{"compound": "hexagonal boron nitride", "space_group": "P-6m2", "system": "ε_biax = +3% in the (0001) plane, all other strains zero", "method": "PBE0@PBE", "calculated electronic band gap [eV]": 6.2, "expt.": "unstrained BN (P-6m2): optical gap 6.04 eV (deep-UV cryogenic micro-photoluminescence of the exciton)"}
{"compound": "zinc-blende silicon carbide", "system": "uniaxial strain ∥ [110]: -0.8%", "method": "GW (G0W0 from PBE)", "calculated electronic band gap [eV]": 2.1, "expt.": "unstrained SiC (3C, F-43m): band gap 2.36 eV (approximate)"}